Computed values

According to HSE, α-LiIO₃ (under an applied pressure of 5 GPa) has a calculated band gap Eg of 4.71 eV. Experimentally, LiIO3 (P63) at ambient pressure has a band gap of 4.37 eV (room-temperature experimental gap).

At the GGA-PBEsol level, LaCuAl3 [Fmm2] shows a volume per atom of 19.2 Å³/atom.

At the PET-OMAD-S (machine-learned potential) level, Zn₄SSe₂Te [I4̄2m] (ε_[001] = -1%, uniaxial) shows an E(ε) − E(0) of 0.308 meV per atom and a uniaxial stress (tension positive) of -0.428 GPa.

According to LDA, HfRhNiCu [Pmmm] (+0.8% equibiaxial strain in (001)) has a density of states within about 0.2 eV of the Fermi energy of 0.287 states/eV per atom, a Fermi velocity averaged over the Fermi surface of 2.960 10⁵ m/s, an E(ε) − E(0) of 1.658 meV per atom and an avg. in-plane stress (+ = tension) of 2.546 GPa.

According to r²SCAN, Sr2Y2AgAuSe6 [Amm2] has a volume per atom of 25.7 Å³/atom.

At the SOGGA level, Y2NiAg [Amm2] (on the lattice of Y2PtAg) shows a calculated band gap Eg of 0.00 eV.

According to rMGGAC, Sr₂CaSbBr₂Cl [P4/mmm] (remark: doubtful: the run may have ended in a false, metastable or unconverged electronic or spin state) has an orientationally averaged effective hole mass (harmonic average) of 0.432 mₑ.

According to LAK, B1 TaC (ε_[111] = +3%, uniaxial) has a calculated band gap Eg of 0.00 eV.

According to HSE, TaRh₃ [P6₃/mmc] (same cell size and shape as WRh₃) has a wavenumber of the lowest-lying optical phonon at the Brillouin zone centre (negative if imaginary) of 109.5 cm-1.

According to r²SCAN, Pb₅Sn₃Se₈ [R3̄m] has a calculated density of 7.326 g cm⁻³, a nearest-neighbor distance averaged over all atoms of 3.044 Å, a lattice parameter a of 8.656 Å, a c-axis lattice parameter of 21.21 Å and a mean bond length between the Pb site and its 6 nearest neighbours of 3.080 Å.

According to HSE, geikielite (MgTiO₃) (ε_[11̄00] = -2.4%, uniaxial) has a calculated minimum vertical band gap of 5.346 eV, an E(ε) − E(0) of 5.186 meV per atom and a uniaxial stress (tension positive) of -6.825 GPa. Measurements on unstrained MgTiO3 (geikielite, R-3) find a band gap of 3.7 eV.

At the GGA-PBEsol level, VRuPdAu [Pmmm] shows a K0 of 236 GPa.

According to optB88-vdW, NbGeAs [I4mm] has a wavenumber of the lowest-lying optical phonon at the Brillouin zone centre (negative if imaginary) of 139.8 cm-1.

At the HSE level, Sr₂CaTe₃ [P3̄m1] shows a conduction-band effective mass of 0.34 mₑ.

At the r²SCAN level, CaNiSn₃ [I4mm] shows a volume per atom of 23.7 Å³/atom.

At the GGA-PBEsol level, ZrTiAg [P4/nmm] shows a bulk resistivity at room temperature of 29.2 uOhm cm.